Computed values

Crystal & Space group & System & Theory & Result & expt. \\
\hline
Nb$_2$TaTiN$_4$ & P3m1, No. 156 & Zr substitutional on Ta (Zr$_{Ta}$), 1 out of 4 & DFT (r2SCAN) & cell length a 2.972 angstrom; c-axis length 10.92 angstrom; ⟨d$_{NN}$⟩ (dopant site, 6-fold coordination) 2.243 angstrom; ΔV$_{atom}$/V$_{atom}$ 0.806 % & - \\
Pd$_3$CaO$_4$ & Pm-3n, No. 223 & - & DFT (r2SCAN) & cell length a 5.769 angstrom & a = 5.747 Å (diffraction) \\
Al$_2$GaIn$_2$P$_5$ & Cm, No. 8 & Sb substitutional on P (Sb$_{P}$) (site 3 of 5), 1 out of 15 & DFT (r2SCAN) & cell length a 6.958 angstrom; length of lattice vector b 4.018 angstrom; c-axis length 16.58 angstrom; ⟨d$_{NN}$⟩ (dopant site, 4-fold coordination) 2.613 angstrom; ΔV$_{atom}$/V$_{atom}$ 2.333 % & - \\
Si & C2/m & - & DFT (PBE) & cell length a 13.91 angstrom; length of lattice vector b 3.867 angstrom; c-axis length 6.360 angstrom; mass per unit volume 2.197 g/cc; mean distance to the closest neighbouring atom 2.349 angstrom; interaxial angle β in the conventional cell 96.84 ° & Si (Fd-3m): density = 2.3 g/cm³ (298 K, rounded value) \\
Ni$_3$PtSi$_4$ & Amm2, No. 38 & - & DFT (PBEsol) & cell length a 3.341 angstrom; length of lattice vector b 6.079 angstrom; c-axis length 9.523 angstrom & - \\
SnMgAs$_2$ & R3m, No. 160 & In substitutional on Mg (In$_{Mg}$), 1 out of 7 & DFT (PBEsol) & cell length a 4.311 angstrom; c-axis length 20.76 angstrom; ⟨d$_{NN}$⟩ (dopant site, 4-fold coordination) 2.627 angstrom; ΔV$_{atom}$/V$_{atom}$ 0.948 % & - \\
CdI2-type MgCl$_2$ & - & Na substitutional on Mg (Na$_{Mg}$), 1 out of 9 & PBE+D3(BJ) & cell length a 3.671 angstrom; c-axis length 5.665 angstrom; ⟨d$_{NN}$⟩ (dopant site, 6-fold coordination) 2.671 angstrom; ΔV$_{atom}$/V$_{atom}$ 0.203 % & - \\
NiPtGeSi & P2$_1$/m, No. 11 & - & DFT (PBEsol) & cell length a 5.417 angstrom; length of lattice vector b 3.522 angstrom; c-axis length 5.898 angstrom; mass per unit volume 10.46 g/cc; mean distance to the closest neighbouring atom 2.340 angstrom; interaxial angle β in the conventional cell 90.20 ° & - \\
alpha-quartz SiO$_2$ & P3$_1$21, No. 152 & - & DFT (PBEsol) & cell length a 4.959 angstrom; c-axis length 5.454 angstrom & a = 4.91, c = 5.41 Å (α-quartz) \\
Cd$_5$S$_4$Se & Cm, No. 8 & - & DFT (PBEsol) & cell length a 13.81 angstrom; length of lattice vector b 4.163 angstrom; c-axis length 10.20 angstrom & - \\
Al$_5$As$_4$Sb & Cm, No. 8 & S substitutional on As (S$_{As}$) (site 1 of 4), 1 out of 12 & DFT (PBE) & cell length a 7.153 angstrom; length of lattice vector b 4.134 angstrom; c-axis length 16.89 angstrom; ⟨d$_{NN}$⟩ (dopant site, 4-fold coordination) 2.501 angstrom; ΔV$_{atom}$/V$_{atom}$ -0.241 % & - \\
SnGeS4 & P3m1 & - & PBE+D3(BJ) & cell length a 3.540 angstrom; c-axis length 11.56 angstrom & - \\